DFT results

Ir₂CoHfSi₄ (space group Pm) by PET-OMat-S (machine-learned potential) => lowest optical phonon frequency at Γ (imaginary shown as negative) 60.65 1/cm
PbBaF₄ (space group R-3m) by PBE => theoretical density 6.063 g/cc, mean NN distance 2.613 Å, unit cell dimension a 4.348 Å, unit cell dimension c 21.11 Å, ⟨d⟩ from the Ba site to its 8 NNs 2.690 Å
Ni₃La₇ (space group P6₃mc) by optB86b-vdW => density of electronic states g(E) within roughly 0.4 eV on either side of the Fermi level 1.186 states/eV per atom
LiMn (space group Pm-3m) by PBE (remark: not the ground state; without LO-TO splitting) => highest-frequency Γ mode without LO–TO splitting 396 1/cm
cubic MoLiCsO₄ by PBE => ν_VRH 0.335, longitudinal wave velocity of the polycrystalline aggregate 3.845 km s⁻¹, transverse acoustic velocity vT in polycrystalline form 1.918 km s⁻¹, Debye temperature (elastic) 228.3 K
Ge₇C (space group Cm) by AM05 => density of electronic states g(E) within roughly 0.2 eV on either side of the Fermi level 0.075 states/eV per atom
VO₂ (space group P4₂nm) by PBEsol+U (remark: not the ground state; doubtful: the cell isn't fully relaxed) => volume 10.0 Å³/atom; vs experiment: VO2 (P21/c): volume 9.79 Å³/atom (diffraction)
SbTaSe4 (space group P-6m2) by LDA => density of electronic states g(E) within roughly 0.2 eV on either side of the Fermi level 0.650 states/eV per atom
MoTiN₂ (space group P6₃/mmc) by SevenNet-l3i5 (machine-learned potential) => volume 10.1 Å³/atom
GaSb (space group I4mm), at 1.5 GPa by HSE06 => computed bandgap energy 0.00 eV; vs experiment: GaSb (zinc-blende, F-43m) at ambient pressure: band gap 0.68 eV (direct)
Sn4SSe2Te (space group Pmm2), -2% biaxial strain in the (001) plane by PET-MAD-S 1.6 (machine-learned potential) => volume 28.1 Å³/atom
FeZrRbAs₂ (space group I-4m2), spins ferromagnetic by PBEsol => enthalpy of formation -0.50 eV/atom
SnIn₂CuAu₄ (space group Pmm2), at 16 GPa by PBE+D3(BJ) => density of electronic states g(E) within roughly 0.2 eV on either side of the Fermi level 0.306 states/eV per atom
Ga5Sb4As (space group R3m) by PBEsol (remark: doubtful) => density of electronic states g(E) within roughly 0.2 eV on either side of the Fermi level 0.028 states/eV per atom
Bi₆YNa (space group P4/mmm), -2% biaxial strain in the (001) plane by revPBE (remark: doubtful: it relaxed to a cell whose proportions differ from the given one's by over 8%) => volume 31.7 Å³/atom
rock-salt RbH (space group Fm-3m) by PBE => volume 27.8 Å³/atom; vs experiment: volume 27.35 Å³/atom (298 K, diffraction)
Sn₂Pb₂I₇Br, nanosheet, +4% biaxial strain in its plane by PBEsol => computed bandgap energy 1.90 eV
Bi₂Sb₂Se₃Te₃ (space group Pm), -1% biaxial strain in the (001) plane by PBE+D3(BJ) => volume 29.8 Å³/atom
SnSeS (space group Imma) by PBEsol => volume 24.8 Å³/atom
L10 PtFe, +0.8% biaxial strain in the (001) plane by MEAM (force field) => lowest optical phonon frequency at Γ (imaginary shown as negative) 176.4 1/cm
Ga₈PAs₇ (space group Pm) by MS2 => orientationally averaged effective hole mass (harmonic average) 0.110 m0
Ga₃P₂Sb (space group I-4m2), -4.5% biaxial strain in the (110) plane by GW (G0W0@PBEsol) => computed lowest direct band-gap energy E_dir 0.806 eV; vs experiment: Ga3P2Sb (alloy, F-43m): band gap 1.65 eV (film)
wurtzite GaP (space group P6₃mc), +2.4% uniaxial strain along [11-20], other dimensions held by PBE => orientationally averaged effective hole mass (harmonic average) 0.215 m0, E(ε) − E(0) 5.341 meV atom⁻¹, axial stress under uniaxial loading (tensile positive) 3.355 GPa; vs experiment: unstrained GaP (F-43m): hole mass 0.67 m_e (300 K)
gamma-WO₃, at 4 GPa by PBE => electron effective mass 0.54 m0; vs experiment: WO3 (P21/c) at ambient pressure: electron mass 0.9 m_e (298 K, approximate value)